Sr6YSc(BO3)6 (#148) | Boltzmann equation in r2SCAN | wave-like tunneling fraction of the lattice thermal conductivity at 300 K from the Boltzmann transport equation with r2SCAN: 26.19 % | κph anisotropy ratio (max/min, 300 K, r2SCAN-BTE): 1.19 | lattice thermal conductivity along the least conductive direction at 300 K (BTE, r2SCAN): 1.54 W/m·K | ⟨Γ/ω⟩ (phonon BTE, r2SCAN, 300 K): 3.17 % | mean phonon thermal conductivity at 300 K calculated with the r2SCAN functional: 1.64 W/m·K
Mg2CdZn2Se5 (Imm2) | r2SCAN+rVV10 | magnetic moment: 0.0 Bohr magnetons per atom
AgBC4N4 (P-43m) | AMSET (on r2SCAN's bands) | photodiode electron mobility μn: 0.8 cm²/Vs | μh (photodiode): 0.1 cm²/Vs
SiNCl (#29) | HSE06 | calculated VBM–CBM gap: 6.9 eV
LiMgIn (#156) | r2SCAN | second-largest principal plasma energy ħω_p as a fraction of the largest: 0.65 | solar absorptivity of a planar surface: 30 % | daylight transmittance at a film thickness of 10 nm: 11 % | plasmonic figure of merit −ε′/ε″ at 633 nm: 0.00 | power reflection coefficient at 633 nm: 63 % | reflectance difference between polarizations at 633 nm: 13 points
MgTi3N4 (#221), spin-orbit: if heavy | r2SCAN | α²F-weighted log-average phonon energy from r2SCAN, including any correction for SOC: 38.7 meV | clean-limit λL (r2SCAN, SOC-corrected where applicable): 43 nm | clean-limit coherence length (r2SCAN, with any SOC correction): 208 nm | r2SCAN Fermi-surface spread of the superconducting gap Δk, including any spin-orbit correction: 115 % | product λ⟨ω²⟩ of EPC constant and mean square phonon frequency in r2SCAN, with any SOC correction: 1069 meV² | pair-breaking current density in the absence of defects: 26.1 MA/cm²
RbO3 (P21/c) | HSE06 | calculated VBM–CBM gap: 3.3 eV
Na2Ti2O5 (#12), (201) surface | r2SCAN | specific surface energy: 0.6 J/m²
Hf2ZrN (#194) | PBEsol with the coupling to phonons | electronic specific heat coefficient γ: 32.02 mJ/(mol K²)
Zn2SnS4 (I-42m) | r2SCANh | static dielectric constant κ: 8
In2Nb3Se4S2 (#187) | r2SCAN+rVV10 | magnetic moment: 0.0 Bohr magnetons per atom
MnNi6Ge (#123), (100) surface | r2SCAN | specific surface energy: 2.1 J/m²
Li3Ni2SbO6 (#12), temperature: 300 | Boltzmann equation in PET-OMat, on a structure that the potential relaxed and DFT didn't | average lattice thermal conductivity at 300 K from the Boltzmann transport equation with a machine-learned potential: 3.59 W/m·K | lattice thermal conductivity along the most conductive direction at 300 K from the Boltzmann transport equation with a machine-learned potential: 4.29 W/m·K | lattice contribution to the thermal conductivity at 300 K, minimized over direction (Boltzmann equation, ML interatomic potential): 2.26 W/m·K | κL anisotropy (max/min) at 300 K from the phonon BTE with an ML potential: 1.90 | Tr(κL)/3 of the isotope-pure crystal at 300 K from the phonon Boltzmann equation with an ML interatomic potential: 3.61 W/m·K | average phonon broadening relative to mode frequency at 300 K from the BTE with a machine-learning force field: 7.12 %
Th2N2S (P-3m1), temperature: 300, mass of: Th, mass: 91.2 | Boltzmann equation in r2SCAN+rVV10, with Th's mass set to 91.2 | wave-like tunneling fraction of the lattice thermal conductivity at 300 K from the Boltzmann transport equation in r2SCAN with the mass of one element altered: 0.47 % | four-phonon contribution to the total scattering rate of heat-carrying phonons at 300 K with one element's mass modified (BTE, r2SCAN): 3.3 % | mean free path above which phonons carry half of the heat at 300 K (Boltzmann transport equation, r²SCAN, altered mass for one element): 61.1 nm | lattice thermal conductivity along the a axis at 300 K from the Boltzmann transport equation in r2SCAN with the atomic mass of one element changed: 23.09 W/m·K | κL along b at 300 K (r2SCAN, phonon BTE, modified mass for one element): 23.09 W/m·K | phonon thermal conductivity in the c direction at 300 K from the BTE with r2SCAN force constants and one element assigned a different mass: 11.66 W/m·K
HfNb3C4 (#65) | r2SCAN, for the best-conducting or the mean polarisation (remark: above a zero of ε1 at 2.03 eV that is too damped to count) | lowest plasmon energy (best-conducting or mean polarization): 17.84 eV
Li6MgIn2 (Pnnm) | G₀W₀@r2SCAN | hot-electron lifetime at 2 eV (G0W0): 8.0 fs | inelastic mean free path of electrons at 2 eV from one-shot GW: 4.4 nm | inelastic mean free path of electrons at 5 eV from one-shot GW: 1.1 nm | hot-hole lifetime at 2 eV (G0W0): 2.5 fs | hole IMFP at 2 eV (G0W0): 1.2 nm
MgZn3Te4 (#121) | Boltzmann equation in r2SCAN | wave-like tunneling fraction of the lattice thermal conductivity at 300 K from the Boltzmann transport equation with r2SCAN: 0.86 % | κph anisotropy ratio (max/min, 300 K, r2SCAN-BTE): 1.06 | lattice thermal conductivity along the least conductive direction at 300 K (BTE, r2SCAN): 11.96 W/m·K | ⟨Γ/ω⟩ (phonon BTE, r2SCAN, 300 K): 0.99 % | mean phonon thermal conductivity at 300 K calculated with the r2SCAN functional: 12.5 W/m·K
HoPdZn (#189) | r2SCAN | cell volume per atom: 19 A^3/atom
Y3Pd3Sb4 (I-43d) | Meep, on r2SCAN+rVV10 | extinction ratio of the wire grid at 365 nm: 39.2 dB | wire-grid polarizer transmittance at 365 nm: 63 %
BaSrPb2O6 (Pmc21) | Meep, on r2SCAN with the gap of HSE06 | efficiency η of a metalens zone (λ = 633 nm): 16.2 %
BaCu2Se2 (Pnma) | r2SCAN | modulus of elasticity in shear: 31 GPa | Young's modulus: 79 GPa
PtTe2 (#164) | rev-vdW-DF2 | formation energy per atom: -0.4 eV per atom; vs observed: formation enthalpy = -81 kJ/mol (powder, 298.15 K, calorimetry)
LaMg4Ni (#189) | r2SCAN | cell volume per atom: 23 A^3/atom
3R-CuInO2, (01-12) surface | r2SCAN+U | specific surface energy: 0.8 J/m²